* orthorhombic FePt2Ni3 (#47), at a pressure of 4 GPa: TM calculated band-gap energy 0.00 eV
* delafossite CuInO2: r²SCAN average volume per atom 13.8 Å³/atom [experimental value: volume = 13.60 Å³/atom (diffraction)]